First-principles data

With r2SCAN+rVV10, we obtain for C6H16Cl4N2O4Pd in P-1 an electron density of states mass of 9.2 m_e, an effective density of conduction states at 300 K of 7e+20 per cm³, a distance to the next conduction band of 1.94 eV, a hole mass of 29 m_e, a hole density of states mass of 17 m_e and an effective density of valence states at 300 K of 1.8e+21 per cm³.
With r2SCAN+U, we obtain for SrFe2(PO4)2 in P21/c a largest spin moment within a sphere of 3.43 μB, a mean spin splitting in the top 1 eV of filled states of 0.002 eV, a mean spin splitting in the bottom 1 eV of empty states of 0.005 eV and a best other order less best altermagnet of 0.3 meV per magnetic atom.
Calculations on C6H14N2O2Si in P-1 with r2SCAN+rVV10 yield an electrons per atom (filled shells, N 2p) of 3.2, a band centre from the valence band top (filled shells, N 2p) of -3.14 eV, an electrons per atom (filled shells, H 1s) of 0.7, a band centre from the valence band top (filled shells, H 1s) of -3.98 eV, an electrons per atom (filled shells, Si 3p) of 1.5 and a band centre from the valence band top (filled shells, Si 3p) of -3.77 eV.
Calculations on Ag1 Ba1 La1 S3 in No. 63 with r2SCAN+SOC yield a valence spin splitting of 0.00 meV, a valence spin splitting coefficient α of 0.00 eV Å, a conduction spin splitting of 0.00 meV and a conduction spin splitting coefficient α of 0.00 eV Å.
With r²SCAN, we obtain for TiVCo in Cmcm a permittivity at 633 nm (ε1) of 4.7 and a permittivity at 633 nm (ε2) of 29.
Calculations on Ag2 Mg8 Sn1 in No. 44 with r²SCAN yield a formation energy of -0.1 eV/atom.
Calculations on UPt3 in P63/mmc with r²SCAN yield a calculated band gap with spin-orbit coupling of 0.00 eV. When it is measured, the band gap is 0 eV (a metal, no gap).
Calculations on Fe2 Li4 O12 Te1 W1 in No. 1 with r2SCAN+U yield a volume of 10 Å³/atom.
Calculations on AlGeS in R-3m with r2SCAN+rVV10 shifted to the HSE06 gap yield a refractive index at long wavelengths of 2.75, an electronic permittivity of 7.55, a refractive index at 589 nm of 3.05, a birefringence at long wavelengths of 0.076, a birefringence at 589 nm of 0.025 and an onset of direct absorption at 1 per μm of 2.19 eV.
Calculations on Cr5 Ir6 Si1 in No. 71 with r²SCAN yield a states at Fermi level with spin-orbit coupling of 0.46 per eV per atom and a cohesive energy with spin-orbit coupling of 5.40 eV/atom.
Calculations on Ag2 Ge1 La1 Si1 in No. 107 with r²SCAN yield an interband ε2 (3 eV) of 14 and an interband ε2 (5 eV) of 8.3.
Calculations on Mo13 Nb3 in No. 221 with r²SCAN yield an interband ε2 (0.5 eV) of 78, an interband ε2 (0.75 eV) of 29, an interband ε2 (1 eV) of 28, an interband ε2 (1.25 eV) of 34, an interband ε2 (1.5 eV) of 35 and an interband ε2 (2 eV) of 28.
With r²SCAN, we obtain for Ba5 Ge2 Sn1 in No. 140 a formation energy of -0.7 eV/atom.
With r2SCAN+SOC, we obtain for Cs2 Hf1 S6 Sc2 in No. 12 a r2SCAN gap with the coupling of 1.93 eV.
Calculations on SrPdZn2Ga in Imm2 with r²SCAN yield a quadrupole coupling size (Pd) of 105 MHz, a highest NQR line (Pd) of 31.4 MHz, a field gradient Vzz (Ga) of 2.16 ×10²¹ V/m², a field gradient's asymmetry (Ga) of 0.16, a quadrupole coupling size (Ga) of 8.94 MHz and a highest NQR line (Ga) of 4.49 MHz.
With r²SCAN, we obtain for Au1 Bi2 Pd1 in No. 164 a calculated band gap with spin-orbit coupling of 0.00 eV.
With r²SCAN, we obtain for Ca2LaAg3 in P4/mmm a mean Bader charge (Ca) of 1.34 e, a mean Bader charge (La) of 1.30 e and a mean Bader charge (Ag) of -1.32 e.
With r2SCAN+U+rVV10, we obtain for CdCl2-type NiI2 in R-3m a bulk modulus of 24 GPa. In the lab, it shows a bulk modulus of 27.7 GPa.
With r²SCAN, we obtain for Fe1 P1 Re1 in No. 62 a formation energy of -0.3 eV/atom.
Calculations on Y6AgAl in I4/mmm with r²SCAN yield a volume of 29 Å³/atom.
Calculations on Ge2MoF8 in P-1 with r2SCAN+U+rVV10 yield a bulk over shear modulus of 1.79, a longitudinal sound speed of 3.13 km/s, a transverse sound speed of 1.77 km/s, a mean sound speed of 1.97 km/s, a Debye temperature of 242 K and a minimum lattice thermal conductivity of 0.63 W/(m K).
Calculations on Ca2 La3 Sb3 in No. 193 with r2SCAN+rVV10 yield an elastic constant (C11) of 106 GPa, an elastic constant (C12) of 45.2 GPa, an elastic constant (C13) of 19.0 GPa, an elastic constant (C33) of 90.8 GPa and an elastic constant (C44) of 24.0 GPa.
Calculations on Pt1 Sc2 Zn3 in No. 69 with r²SCAN yield a volume of 17 Å³/atom.
With r2SCAN+rVV10, we obtain for Bi1 Cl14 Rb1 in No. 1 a calculated least direct gap with spin-orbit coupling of 2.64 eV.